DFT results

| crystal | space group | theory | remark | cell volume per atom [Å³ per atom] | expt. |
|---|---|---|---|---|---|
| monoclinic yttrium orthoniobate | - | r2SCAN+D3(BJ)-ATM | - | 12.2 | volume 12.36 Å³/atom (diffraction) |
| orthorhombic ordered Hf0.5Zr0.5Al3 | Cmcm | DFT-PBE | doubtful: it relaxed to a cell whose proportions differ from the given one's by over 8% | 17.3 | - |
| tetragonal stannic fluoride (SnF4) | I4/mmm | DFT (LDA) | - | 12.2 | volume 13.01 Å³/atom (diffraction) |
| orthorhombic ordered Zr0.5Ti0.5O2 | Cmmm | MACE-MPA-0 (machine-learned potential) | - | 12.0 | - |
| monoclinic ordered Hf0.6Ti0.4N | C2/m | PET-MAD-S 1.6 (machine-learned potential) | - | 10.9 | - |
| orthorhombic PtCoGe2 | Pmn2_1 | MACE-MPA-0 (machine-learned potential) | - | 15.0 | - |
| orthorhombic ordered Mg0.625Zn0.375 | Amm2 | DFT-PBEsol | - | 18.4 | - |
| orthorhombic GaInCdO4 | Imma | DFT-r2SCAN | - | 12.6 | - |
| monoclinic HgCd4MgSe4S2 | Cm | SevenNet-0 (machine-learned potential) | - | 28.4 | - |
| Ti2Ni2PtSi | P21/m | DFT-PBE | - | 14.1 | - |
| orthorhombic zirconium(IV) silicate (ZrSiO4) | Cmmm | SevenNet-l3i5 (machine-learned potential) | - | 10.7 | ZrSiO4 (I41/amd): volume 10.94 Å³/atom (diffraction) |
| tetragonal Ir2CeP2 | P4/nmm | DFT-PBEsol | - | 16.1 | - |
| MnS2 | Pa-3 | MACE-MPA-0 (machine-learned potential) | - | 13.7 | - |
| cubic ordered AlAs0.25P0.75 | P-43m | PBEsol+D3(BJ) | - | 20.5 | - |
| wurtzite MgO | P63mc | rigid-ion Morse (force field) | - | 12.1 | MgO (Fm-3m): volume 9.34 Å³/atom (300 K, diffraction) |
| trigonal AlIn2P2Sb | P-3m1 | DFT-r2SCAN | - | 21.5 | - |
| anatase-type ZrO2 | I41/amd | DFT-PBEsol | - | 14.2 | ZrO2 (P21/c): volume 11.70 Å³/atom (diffraction) |
| Cu2GeSe3 | Cc | DFT-r2SCAN | - | 21.5 | volume 21.48 Å³/atom (293 K, diffraction) |
| trigonal beryllium dichloride (BeCl2) | P-3m1 | r2SCAN+D3(BJ) | - | 17.2 | BeCl2 (Ibam): volume 22.58 Å³/atom (diffraction) |
| tetragonal Pb3Se2Te | I4/mmm | PET-OMat-S (machine-learned potential) | - | 32.0 | - |
| SnSiGeO6 | P1 | BLYP+D3 | - | 14.3 | - |
| ferroelectric lithium metaniobate | R3c | PET-MAD-S 1.6 (machine-learned potential) | - | 10.5 | volume 10.62 Å³/atom (293 K, diffraction) |
| Ni3Sn-type lanthanum trialuminide | P6_3/mmc | SevenNet-l3i5 (machine-learned potential) | - | 22.3 | - |
| Heusler SnMgNi2 | - | DFT-r2SCAN | - | 14.3 | volume 14.17 Å³/atom (diffraction) |